DFT results

## 6H-perovskite Ru2YBa3O9
r2SCAN results
max. atomic moment: 1.36 μ_B
magnetization: 0.00 T
energy by which FM order is favored over the best competing order: -19 meV per magnetic atom

## cubic Mg2BiO4 [Fd-3m, no. 227]
r2SCAN results
max. atomic moment: 0.16 μ_B
magnetization: 0.00 T
energy by which FM order is favored over the best competing order: -7 meV per magnetic atom

## triclinic Nb8CrCo7La8Ca8O48 [P1, no. 1]
r2SCAN+U results
max. atomic moment: 3.01 μ_B
magnetization: 0.01 T
energy by which FM order is favored over the best competing order: -6 meV per magnetic atom

## orthorhombic FeBiBa4O8 [Cmmm, no. 65]
r2SCAN results
max. atomic moment: 3.74 μ_B
magnetization: 0.00 T
energy by which FM order is favored over the best competing order: -91 meV per magnetic atom

## rock-salt VN [Fm-3m, no. 225]
r2SCAN results
max. atomic moment: 1.05 μ_B
magnetization: 0.00 T
absolute spin polarisation at the Fermi level: 0.00 %
energy by which FM order is favored over the best competing order: -141 meV per magnetic atom

## monoclinic Zr8Al4Fe3YCa12Si4O48 [C2, no. 5]
r2SCAN+U results
remark: the magnetic order is undecided
max. atomic moment: 3.79 μ_B
magnetization: 0.06 T
energy by which FM order is favored over the best competing order: -5 meV per magnetic atom

## LuFe4Ge2 [Pnnm]
r2SCAN results
max. atomic moment: 2.64 μ_B
magnetization: 1.09 T
absolute spin polarisation at the Fermi level: 9 %
energy by which FM order is favored over the best competing order: 21 meV per magnetic atom
measured: ordered moment 0.44 μB (orthorhombic low-temperature phase, powder, for Fe, neutron diffraction)

## trigonal Fe5Si [P-3m1, no. 164]
r2SCAN+rVV10 results
max. atomic moment: 2.71 μ_B
magnetization: 2.12 T
absolute spin polarisation at the Fermi level: 47 %
energy by which FM order is favored over the best competing order: 51 meV per magnetic atom